With a Pourbaix diagram (r²SCAN, with tabulated energies of ions and oxides), we obtain for laurionite-type Pb(OH)I a peak dissolved plus gaseous atom fraction on an O- and H-free basis for 5 ≤ pH ≤ 9 and 0.6 ≤ E ≤ 1 V of 100 %, a product-to-parent volume ratio for oxygen-bearing solids formed at the maximum decomposition driving force over pH 5 to 9 and 0.6 to 1 V of 0.0, a max. ΔG$_{pbx}$ (pH 5 to 9, 0.6 to 1 V) of 0.06 eV/atom and a base-10 logarithm of the highest molal solubility between pH 5 and 9 and between 0.6 and 1 V of -3.8.

With a Pourbaix diagram (r²SCAN+rVV10, with tabulated energies of ions and oxides), we obtain for Pb$_3$(PO$_4$)$_2$ (space group #5) a peak dissolved plus gaseous atom fraction on an O- and H-free basis for 5 ≤ pH ≤ 9 and 0.6 ≤ E ≤ 1 V of 0.0 %, a product-to-parent volume ratio for oxygen-bearing solids formed at the maximum decomposition driving force over pH 5 to 9 and 0.6 to 1 V of 0.0, a max. ΔG$_{pbx}$ (pH 5 to 9, 0.6 to 1 V) of 0.00 eV/atom and a base-10 logarithm of the highest molal solubility between pH 5 and 9 and between 0.6 and 1 V of -6.5.

With a Pourbaix diagram (r²SCAN+rVV10, with tabulated energies of ions and oxides), we obtain for Pb$_3$Nb$_4$O$_{13}$ (space group #160) a peak dissolved plus gaseous atom fraction on an O- and H-free basis for 5 ≤ pH ≤ 9 and 0.6 ≤ E ≤ 1 V of 14 %, a product-to-parent volume ratio for oxygen-bearing solids formed at the maximum decomposition driving force over pH 5 to 9 and 0.6 to 1 V of 0.8, a max. ΔG$_{pbx}$ (pH 5 to 9, 0.6 to 1 V) of 0.03 eV/atom and a base-10 logarithm of the highest molal solubility between pH 5 and 9 and between 0.6 and 1 V of -1.8.